| Crystal | Symmetry | System | Functional | Remark | Result | expt. |
|---|---|---|---|---|---|---|
| Al4BP5 | I-4m2 | - | r²SCANh | - | computed electronic band gap 1.80 eV | - |
| MgTlSbBr₆ | P312 | - | PBEsol | - | V/N 33.9 A^3/atom | - |
| Ir7RhNi2 | P3m1 | -3% uniaxial strain along [0001] | PBEsol | - | V/N 13.3 A^3/atom | - |
| SrLa2SnO6 | R-3 | - | WC | - | computed minimum direct band gap 3.982 eV | - |
| Zn₄NbTi | F4̄3m | - | PBEsol+DMFT | - | largest persistent d-electron local moment in the paramagnet 0.443 μB; max. instantaneous d moment 1.862 μB; mass enhancement m*/m 1.294 | - |
| Hg₄ZnSeTe₄ | Imm2 | - | Stillinger-Weber (force field) | without LO-TO splitting | top zone-centre optical mode 258 cm^-1 | - |
| zinc-blende beryllium sulfide | F4̄3m | (001) in-plane biaxial strain of -2% | TPSS | - | electron band mass 0.35 mₑ | - |
| MgLa2 | I4/mmm | - | HSE06 | - | incompressibility 27 GPa | - |
| Ag₂InYBa₂S₂Se₄ | C2/m | - | GLLB-SC | - | computed minimum direct band gap 1.587 eV | - |
| V5Ru3 | P4/mmm | - | r2SCAN | - | elastic stiffness coefficient c33 422.5 GPa; elastic stiffness coefficient c44 94.00 GPa; Hill-averaged Poisson ratio 0.327; longitudinal sound velocity vl (polycrystalline) 6.677 km/s; transverse acoustic velocity vT in polycrystalline form 3.385 km/s; Debye temperature ΘD from the average sound velocity 477.6 K | - |
| VAu | P21/m | - | PBEsol | - | V/N 15.1 A^3/atom | - |
| alpha-Pt₃Nb | - | (100) in-plane biaxial strain of +0.5% | WC | - | DOS within ~0.2 eV of EF 0.602 states/eV per atom | - |
| Sc₆AsS₄ | Cmcm | - | SevenNet-l3i5 (machine-learned potential) | without LO-TO splitting | top zone-centre optical mode 369 cm^-1 | - |
| Pd₃Sc₂Y | P4/mmm | (001) in-plane biaxial strain of +1.6% | LAK | - | DOS within ~0.2 eV of EF 0.584 states/eV per atom | - |
| Ni₇Nb | Fm3̄m | - | PBEsol | - | lowest ω_opt(Γ) (< 0 if imaginary) 114.8 cm^-1 | - |
| ZnCdSn4O6 | Pm | - | r2SCAN | - | mh* (harmonic average over directions) 1.420 mₑ | - |
| Sn₄Ga₃AlTe₄ | Pm | - | BEEF-vdW | - | DOS within ~0.4 eV of EF 0.122 states/eV per atom | - |
| SrBa₃Ge₂O₆ | P3̄m1 | (101̄0) in-plane biaxial strain of +1% | HSE06 | - | computed electronic band gap 3.08 eV | - |
| VSi₂C₃ | Cmc2₁ | Cmc21 configuration, 44% heteroatomic pairs | r²SCAN+rVV10 | - | magnetic moment per atom 0.17 μ_B/atom | - |
| Pd₂Fe₅Cr | I4/mmm | - | rVV10 | doubtful | magnetic moment per atom 1.06 μ_B/atom | - |
| GaMo | I4₁/amd | same cell size and shape as CrGa | PBEsol | - | DOS within ~0.4 eV of EF 0.694 states/eV per atom | - |
| CdCu₄Zr | F4̄3m | - | HSE06 | - | ΔEf -0.15 eV per atom | - |
| Cu₅S | C2/m | - | WC | - | DOS within ~0.2 eV of EF 0.333 states/eV per atom | - |
| Al₂Sc₄O | I4/mmm | - | r2SCAN | - | ΔEf -1.16 eV per atom | - |
| Sc₃Se₂S₂ | C2/m | - | r2SCAN | - | average distance from the Sc site to its first coordination shell 2.813 angstrom | - |
| AgI₃ | R3̄m | at 1.5 GPa | CAM-B3LYP | - | computed minimum direct band gap 3.261 eV | - |
| full-Heusler SnCo₂Ti | - | - | LDA | - | DOS within ~0.2 eV of EF 0.920 states/eV per atom; mean Fermi velocity ⟨vF⟩ 1.876 10⁵ m/s; spin polarisation of the electronic states near the Fermi level -16.74 %; maximum local spin moment 0.737 μB | ordered moment 1.03 μB (for Co, Moment per Co) |
| WMoZr₂Pt₂S₁₂ | C2 | - | r²SCAN+rVV10 | doubtful: it includes the strain energy of another functional's geometry | ΔEf -0.91 eV per atom | - |
| NbPbCaNaO₆ | F4̄3m | - | PBEsol | doubtful | mh* (harmonic average over directions) 1.483 mₑ | - |
| HgZnSSe | R3m | -3% biaxial strain in the (0001) plane | LDA | - | energy relative to the unstrained structure 13.31 meV per atom; mean in-plane stress σ∥ (positive = tensile) -3.162 GPa | - |
| Mn₂GeBr₆ | C2/m | - | HSE06 | - | magnetic moment per atom 1.11 μ_B/atom | - |
| C10H8FNO2S | P-1 | - | LDA | doubtful | electron band mass 4.71 mₑ | - |